{"formula": "CdCl2-type nickel dichloride", "xc": "HSE06", "calculated minimum direct band gap [eV]": 4.35, "expt.": "band gap 4.7 eV (single crystal, 100 K, photoconductivity)"}
{"formula": "Er₂Se₄Yb", "sg": "Pnma", "xc": "HSE06", "remark": "4f levels left out", "calculated minimum direct band gap [eV]": 1.02}
{"formula": "MgMn₃O₁₄P₄", "sg": "P2₁/c", "xc": "r2SCAN+U", "calculated minimum direct band gap [eV]": 3.96}
{"formula": "ReOCl4", "sg": "P21/c", "xc": "r2SCAN+rVV10", "calculated minimum direct band gap [eV]": 1.19, "calculated Eg (with SOC) [eV]": 1.12}
{"formula": "ClCsO₅SeU", "sg": "P2₁/c", "xc": "r2SCAN", "calculated minimum direct band gap [eV]": 2.45, "calculated Eg (with SOC) [eV]": 2.18}
{"formula": "C₃₀H₁₈F₄", "sg": "P-1", "xc": "HSE06", "calculated minimum direct band gap [eV]": 2.22, "calculated Eg (with SOC) [eV]": 2.04}
{"formula": "Cs3Re3S4I4", "sg": "Fm-3m", "xc": "HSE06", "calculated minimum direct band gap [eV]": 3.31, "calculated Eg (with SOC) [eV]": 2.94, "calculated Eg^dir (with SOC) [eV]": 2.96}
{"formula": "YSiS3", "sg": "P21/c", "xc": "r2SCAN", "calculated minimum direct band gap [eV]": 2.69}
{"formula": "NaMnBrF2", "sg": "P21/m", "xc": "HSE06", "calculated minimum direct band gap [eV]": 4.97}
{"formula": "Rb3TcO3", "sg": "Cmcm", "xc": "HSE06", "calculated minimum direct band gap [eV]": 3.09}
{"formula": "K₂Mg₂PSb", "sg": "P4mm", "xc": "HSE06", "calculated minimum direct band gap [eV]": 1.90, "calculated Eg (with SOC) [eV]": 1.71, "calculated Eg^dir (with SOC) [eV]": 1.74}
{"formula": "CrLiO₁₄P₄V", "sg": "P1", "xc": "HSE06", "calculated minimum direct band gap [eV]": 2.76}
{"formula": "FeLa₂O₆Pt", "sg": "P-1", "xc": "HSE06", "calculated minimum direct band gap [eV]": 2.17, "calculated Eg (with SOC) [eV]": 2.21}
{"formula": "C₁₁H₁₆O₂", "sg": "P2₁", "xc": "HSE06", "calculated minimum direct band gap [eV]": 4.85, "calculated Eg (with SOC) [eV]": 4.81}
{"formula": "Au₄Cl₃I", "sg": "Cmm2", "xc": "r2SCAN+rVV10", "calculated minimum direct band gap [eV]": 1.79, "calculated Eg (with SOC) [eV]": 1.74}
{"formula": "Cl₆Ga₂Zn", "sg": "C2/c", "xc": "HSE06", "calculated minimum direct band gap [eV]": 4.63, "calculated Eg (with SOC) [eV]": 4.63}